At the PBE0 level, 1T-platinum disulphide (remark: it relaxed far from the starting structure) shows a calculated band gap of 3.02 eV. In experiments on PtS2 (P-3m1), the band gap is 0.95 eV. According to CAM-B3LYP, Bi3O4Cl (space group C2/c) (geometry: r2SCAN) has a calculated band gap of 6.49 eV. In the lab, it shows an optical gap of 2.79 eV (at an unstated temperature, on a powder). At the PBE0 level, Sb5O7I (space group P21/c) shows a calculated band gap of 4.39 eV. Experiment gives it an optical gap of 3.3 eV (2MC, single crystal, 298 K, optical absorption edge). According to G0W0 from r2SCAN, Ag2In2GeSe6 (space group Cc) (on the r2SCAN+rVV10 structure) has a calculated band gap of 1.49 eV. Experiment gives Ag2In2GeSe6 (Cc) an optical gap of 1.55 eV (single crystal, 300 K, at fixed absorption level 300 cm-1, optical transmission). According to r2SCAN with spin-orbit coupling, Cu3SbSe3 (space group Pnma) (geometry: r2SCAN) has a calculated band gap of 0.70 eV. In the lab, it shows an optical gap of 0.95 eV (roughly, from a Tauc plot for an indirect gap, at room temperature, by optical absorption, on a powder). At the B3LYP level, rock-salt yttrium(III) nitride (geometry: r2SCAN) shows a calculated band gap of 1.58 eV. Experiment gives it a band gap of 1.5 eV. At the QSGW with the vertex level, calciotantite (CaTa4O11) (geometry: r2SCAN) shows a calculated band gap of 6.42 eV. As measured, it has a band gap of 4.5 eV (optical transmission). According to HISS, Tl6SeI4 (thallium selenide iodide) (space group P4/mnc) (based on the r²SCAN-rVV10 crystal structure) has a calculated band gap of 2.03 eV. Experimentally, it has a band gap of 1.86 eV (tetragonal, direct). At the B3LYP level, 3C-gallium monophosphide (geometry: r2SCAN) shows a calculated band gap of 2.81 eV. As measured, it has a band gap of 2.2 eV (surface-barrier photoresponse). According to PBEsol-1/2, NaAsS2 (space group P21/c) (geometry: r2SCAN) has a calculated band gap of 2.01 eV. When it is measured, the band gap is 2.23 eV. At the HSEsol level, Pd3P2S8 (palladium thiophosphate) (space group P-3m1) shows a calculated band gap of 2.67 eV. Experiment gives Pd3P2S8 (P-3m1) an optical gap of 2.2 eV (trigonal, approximate). According to RPBE, SmBiW2O9 (space group Pnma) (remark: 4f levels left out) has a calculated band gap of 3.06 eV. At the r2SCANh level, 2H-molybdenum(IV) selenide shows a calculated band gap of 1.68 eV. As measured, it has a band gap of 1.1 eV (2H, bulk, indirect). According to LAK, Zn2MoO4(SeO3) (space group P21) (geometry: r2SCAN) has a calculated band gap of 4.24 eV. At the DFT-HSE06 level, double perovskite Ca2AlNbO6 shows a calculated band gap of 5.18 eV. At the B3LYP level, Ba3Tb2P4S16 (space group Pbcn) (geometry: r2SCAN) (remark: 4f levels left out) shows a calculated band gap of 3.78 eV.